We ran GGA-PBEsol on Cu2Zn2F7 [C2/m] and found that its volume per atom is 14 Å³ per atom.
We ran r²SCAN on barium monosulfide (BaS) [Pm-3m] and found that its electron band mass is 0.39 m0.
When LiVC2O6 [R-3] is calculated with GGA-PBEsol, the density of electronic states g(E) within roughly 0.2 eV on either side of the Fermi level is 0.524 states/eV per atom, the spin polarisation near the Fermi level is 100 % and the maximum atom-resolved spin moment is 1.625 μ_B.
When TlLiBr₂Cl₂ [Cm] is calculated with DFT-LDA (remark: doubtful), the directional harmonic mean hole mass ⟨1/m_h*⟩⁻¹ is 1.999 m0.
We ran GGA-PBEsol on a sheet of Pt3S2Te2Se2 and found that its VBM depth below vacuum is 5.1 eV.
We ran r²SCAN on NiFeCaSi₂ [I-4m2] (-3% biaxial strain parallel to (001)) and found that its cell parameter a is 3.768 angstrom, its length of lattice vector c is 10.18 angstrom, its mass density is 4.844 g cm⁻³, its average nearest-neighbor distance is 2.389 angstrom, its minimum first-shell distance around Si is 2.242 angstrom and its longest Si–X distance (X = first-shell neighbor) is 2.660 angstrom.
We ran r2SCAN+D3(BJ)-ATM on C₈H₂₀Cl₄Se₂Sn [P2₁/c] (pressurized to 1 GPa) and found that its volume per atom is 11 Å³ per atom. Measurements on C8H20Cl4Se2Sn (P21/c) at ambient pressure find a volume of 11.92 Å³/atom (120 K, diffraction).
We ran WC on B2 TiRu [Pm-3m] (-1% uniaxial strain along [111]) and found that its volume per atom is 14 Å³ per atom. In the lab, unstrained TiRu (Pm-3m) shows a volume of 14.42 Å³/atom (diffraction).
We ran r²SCAN on YVOSe2 [C2/m] (spins ferromagnetic) and found that its density of electronic states g(E) within roughly 0.2 eV on either side of the Fermi level is 0.129 states/eV per atom, its spin polarisation near the Fermi level is 82.61 % and its maximum atom-resolved spin moment is 1.913 μ_B.
We ran HSE on Zn3NbAu4 [P4/mmm] and found that its elastic stiffness constant C33 is 158.8 GPa, its elastic stiffness constant C44 is 63.27 GPa, its Poisson's ratio (Voigt–Reuss–Hill average) is 0.349, its longitudinal acoustic velocity (polycrystalline average) is 3.803 km s⁻¹, its isotropic aggregate V_S is 1.829 km s⁻¹ and its Debye temperature from elastic wave velocities is 241.7 K.
When BaSrAs [I4/mmm] is calculated with PET-OMat-S (machine-learned potential), the elastic stiffness constant C44 is 16.31 GPa, the Poisson's ratio (Voigt–Reuss–Hill average) is 0.206, the longitudinal acoustic velocity (polycrystalline average) is 3.285 km s⁻¹, the isotropic aggregate V_S is 1.999 km s⁻¹ and the Debye temperature from elastic wave velocities is 199.6 K.
When K₂RbFrCl₄ [P2/m] is calculated with GGA-PBEsol, the refractive index at a wavelength of 193 nm is 2.093, the optical extinction coefficient at a wavelength of 193 nm is 0.343 and the isotropically averaged refractive index n(λ → ∞) is 1.573.